Tc2O7 (Pbca): theory against experiment

Volume
- lab: 15.97 Å³/atom (diffraction)
- calculated, r²SCAN+rVV10: 14.53 Å³/atom
- calculated, r²SCAN: 15.85 Å³/atom

Formation energy
- lab: -1112.9 kJ/mol, or -1.2817 eV/atom (formation enthalpy, 298 K)
- lab: -1117 kJ/mol, or -1.286 eV/atom (formation enthalpy)
- calculated, r²SCAN+rVV10: -1.387 eV/atom
- calculated, r²SCAN: -1.381 eV/atom

Density
- lab: 3.5 g/cm³
- calculated, r²SCAN+rVV10: 3.91 g/cm³
- calculated, r²SCAN: 3.58 g/cm³